ScAsTe in P4/nmm / DFT (r2SCAN) / V/N 22.4 Å^3/atom
La3Al2Ge2 in Immm / DFT (r2SCAN) / V/N 26.2 Å^3/atom
Th2C in R-3m, NM calculation / DFT (r2SCAN) / V/N 24.9 Å^3/atom
BaMg2O3 in Immm / DFT (r2SCAN) / V/N 13.2 Å^3/atom
LiGaSnSe4 in I-4 / r2SCAN+rVV10 / V/N 25.9 Å^3/atom
ZrPt2Cu in P4/mmm / DFT (r2SCAN) / V/N 15.7 Å^3/atom
ferroelectric LiTaO3 in R3c / r2SCAN+U / V/N 10.5 Å^3/atom [experimental value: volume = 10.56 Å³/atom (diffraction)]